Calculated properties

We ran optB86b-vdW on Cs2CdSn3Se8 [P212121, no. 19] and found that its energy of formation is -0.66 eV per atom.

When alpha-CsCl is calculated with revPBE, the energy of formation is -1.88 eV per atom. In experiments on CsCl (Pm-3m), the formation enthalpy is -2.305 eV/atom (CsCl type, 298 K).

When Gd3Ga5O12 [Ia-3d] is calculated with PBE0, the energy of formation is -2.64 eV per atom.

When CaTi2O4-type MgCr2O4 is calculated with rVV10, the energy of formation is -2.33 eV per atom. In experiments on MgCr2O4 (Fd-3m), the formation enthalpy is -1784 kJ/mol (298.15 K, assessed experimental thermochemistry).

When CsSbSe2 [P21/c, no. 14] is calculated with rVV10, the energy of formation is -0.73 eV per atom.

When B2 ZrCo is calculated with optB86b-vdW, the energy of formation is -0.31 eV per atom. In the lab, it shows a formation enthalpy of -71.6 kJ/mol (298 K, direct synthesis calorimetry).

We ran vdW-DF2 on L12 UAl3 and found that its energy of formation is -0.37 eV per atom. Measurements on UAl3 (Pm-3m) find a formation enthalpy of -25.2 kcal/mol.

We ran r2SCAN+rVV10, corrected for spin-orbit coupling on ZrAu2 [I4/mmm, no. 139] and found that its energy of formation is -0.67 eV per atom.

We ran vdW-DF-cx on RbBO2 [R-3c, no. 167] and found that its energy of formation is -2.35 eV per atom. In experiments on it, the formation enthalpy is -971 kJ/mol (298 K).

We ran BEEF-vdW on famatinite-type Cu3SbSe4 and found that its energy of formation is -0.18 eV per atom. In experiments on it, the formation enthalpy is -178.6 kJ/mol, or -0.2314 eV/atom (298 K, EMF).

We ran r2SCANh on 1T-PtS2 and found that its energy of formation is -0.47 eV per atom. Experiment gives PtS2 (P-3m1) a formation enthalpy of -108.8 kJ/mol.

We ran optB86b-vdW on fluorite CdF2 [Fm-3m] and found that its energy of formation is -2.29 eV per atom. In the lab, it shows a formation enthalpy of -700.4 kJ/mol (298 K, fluorine bomb calorimetry).

We ran optB86b-vdW on BaZnOS [Cmcm] and found that its energy of formation is -1.96 eV per atom.

We ran LAK on chalcopyrite CdGeAs2 [I-42d] and found that its energy of formation is -0.18 eV per atom. Measurements on it find a formation enthalpy of -64.8 kJ/mol.

When NiB [Cmcm, no. 63] is calculated with revPBE, the energy of formation is -0.23 eV per atom. Experiment gives it a formation enthalpy of -46 kJ/mol (quoted from thermochemical reference data).

We ran HSE06+D3 on Na2In2GeSe6 [Cc, no. 9] and found that its energy of formation is -0.79 eV per atom.

We ran HSE06 on PbSiO3 [P2/c] and found that its energy of formation is -2.24 eV per atom. Experiment gives PbSiO3 (P2/c) a formation enthalpy of -273.83 kcal/mol (alamosite).

When HgIn2S4 thiospinel is calculated with r²SCAN, the energy of formation is -0.64 eV per atom.

When WCl4 [C2/m] is calculated with SCAN, the energy of formation is -1.01 eV per atom. As measured, WCl4 (C2/m) has a formation enthalpy of -443 kJ/mol, or -0.918 eV/atom (298 K).

When rock-salt PbSe [Fm-3m, no. 225] is calculated with r²SCAN, the energy of formation is -0.68 eV per atom. Experiment gives it a formation enthalpy of -99.997 kJ/mol.

When KGaSnSe4 [I222, no. 23] is calculated with B3LYP, the energy of formation is -0.83 eV per atom.

We ran r2SCAN+rVV10 on antifluorite Na2O and found that its energy of formation is -1.38 eV per atom. Measurements on it find a formation enthalpy of -99.4 kcal/mol (anti-fluorite, 298 K).

We ran SCAN on C40 NbSi2 [P6222] and found that its energy of formation is -0.52 eV per atom. When it is measured, the formation enthalpy is -161.1 kJ/mol (powder, 298 K, direct synthesis calorimetry).

We ran PET-MAD (a learned potential that was trained on r2SCAN), at its own relaxed structure and not DFT's on gamma-WO3 and found that its energy of formation is -2.31 eV per atom. Measurements on WO3 (P21/c) find a formation enthalpy of -201.45 kcal/mol (298 K, yellow form).

When GaMo4S8 [F-43m, no. 216] is calculated with revPBE, the energy of formation is -0.71 eV per atom.

We ran revPBE+D3 on langasite-type Sr3Ga3TaSi2O14 and found that its energy of formation is -2.65 eV per atom.

We ran PBE0 on chalcopyrite MgSiP2 and found that its energy of formation is -0.51 eV per atom.

We ran r2SCAN+rVV10 on B2 FeAl and found that its energy of formation is -0.19 eV per atom. Measurements on it find a formation enthalpy of -50 kJ/mol (B2).

When ZrIrSn [P-62c, no. 190] is calculated with r²SCAN, the energy of formation is -0.83 eV per atom.

When LuCoC2 [Amm2, no. 38] is calculated with r²SCAN, the energy of formation is -0.37 eV per atom.

We ran r2SCAN0 on B1 SrTe and found that its energy of formation is -2.16 eV per atom.

When α-Sb2Te3 is calculated with RPBE (remark: it relaxed far from the starting structure), the energy of formation is -0.14 eV per atom. Experiment gives Sb2Te3 (R-3m) a formation enthalpy of -56.5 kJ/mol (rhombohedral, 298 K).